First-principles data

Ca2CoIrN2 (Pmmm) | r²SCAN | volume: 16 Å³ per atom
calcium dioxide (CaO2) (Immm) | r²SCAN | volume: 13 Å³ per atom
CaB6O10 (P21/c) | r²SCAN | volume: 10 Å³ per atom
Cs2VSeS2 (C2/m) | r2SCAN+rVV10 | volume: 34 Å³ per atom
V4ZnC2P (P-6m2) | r²SCAN | volume: 11 Å³ per atom
Cu5Mn2O10 (P-1) | r2SCAN+U | volume: 12 Å³ per atom
ThHg3 (P6_3/mmc) | r²SCAN | volume: 25 Å³ per atom; vs expt.: volume 23.94 Å³/atom (diffraction)
ZrCu2Ga3 (Cmmm) | r²SCAN | volume: 15 Å³ per atom
Na2LaNpO6 (P2_1/c) | r²SCAN | volume: 15 Å³ per atom
Hf4GaC2Se (P-6m2) | r²SCAN | volume: 16 Å³ per atom
VCl2F2 (P2/c) | r2SCAN+U+rVV10 | volume: 19 Å³ per atom
Ba4RhAuZn2 (P-6m2) | r2SCAN+rVV10 | volume: 38 Å³ per atom